Simulation summary

LiNa$_{2}$S$_{3}$ (space group Amm2, No. 38) by DFT-PBE → electron effective mass m* 0.35 mₑ
2H-MnBaO$_{3}$ (space group P6$_{3}$/mmc, No. 194), +2% (10$\bar{1}$0) biaxial strain by PBEsol+U (remark: not the ground state) → maximum local spin moment 2.986 Bohr magnetons; vs measured: unstrained MnBaO3 (P63/mmc): ordered moment = 1.31 μB (for Mn, 1.7 K, neutron powder diffraction)